Calculated properties

[MACE-MPA-0+D3(BJ) (machine-learned potential)] AuBi2K5 [R-3m]: bulk modulus K = 19 GPa
[PBEsol] Sc4SnN2S [P-6m2]: bulk modulus K = 131 GPa
[r²SCAN] BeO [P63/m]: bulk modulus K = 179 GPa [lab value: BeO (P63mc): bulk modulus = 220 GPa (room temperature or extrapolated to static limit)]
[HSE06] BaAu2Zn2 [I4/mmm]: bulk modulus K = 57 GPa
[MACE-MPA-0 (machine-learned potential)] La4O8Pt3 [I4/mmm]: bulk modulus K = 123 GPa
[PBEsol] AgFrO2 [Cmcm]: bulk modulus K = 29 GPa
[PBEsol] NaIrS2 [P-3m1]: bulk modulus K = 78 GPa
[PET-OMAD-S (machine-learned potential)] PtPdAgZn [Pmmm]: bulk modulus K = 169 GPa
[MACE-MPA-0+D3(BJ) (machine-learned potential)] Sn3GeS2Se6 [P3m1]: bulk modulus K = 31 GPa
[BLYP] AlIrMnTa [F-43m]: bulk modulus K = 214 GPa
[optB88-vdW] CuLuO2 [P63/mmc]: bulk modulus K = 122 GPa
[SevenNet-l3i5 (machine-learned potential)] CuSSe2SnY [Cc]: bulk modulus K = 33 GPa
[PET-OMat-S (machine-learned potential)] CdMg2S4Zn [P3m1]: bulk modulus K = 57 GPa
[PET-OMAD-S (machine-learned potential)] TlAsTe2 [R3m]: bulk modulus K = 37 GPa
[PBEsol] Ca2GaGe [Amm2]: bulk modulus K = 47 GPa
[r²SCAN] δ′-NbN [P63/mmc], at 5 GPa: bulk modulus K = 356 GPa [lab value: NbN (hexagonal epsilon, P63/mmc) at ambient pressure: bulk modulus = 373 GPa (ceramic, 300 K, ultrasonic measurements)]
[PBEsol] AsAuBa2 [R-3m]: bulk modulus K = 28 GPa
[PET-OMat-S (machine-learned potential)] AgMgSc2 [Fm-3m]: bulk modulus K = 61 GPa
[PET-OMat-S (machine-learned potential)] MoTa2Ti [Fm-3m]: bulk modulus K = 176 GPa
[PET-OMat-S+D3(BJ) (machine-learned potential)] AlAs5GaIn3 [Cm]: bulk modulus K = 59 GPa
[HSE06] Ag2Ga2La [I4/mmm]: bulk modulus K = 77 GPa
[SevenNet-0+D3(BJ) (machine-learned potential)] KAl2F7 [Cmmm] (remark: doubtful: the cell is unstable against strain in DFT): bulk modulus K = 104 GPa
[PBEsol] AlInNi2Pt2Ti2 [P-4m2]: bulk modulus K = 182 GPa
[PBEsol] Au2InPd [I4/mmm]: bulk modulus K = 152 GPa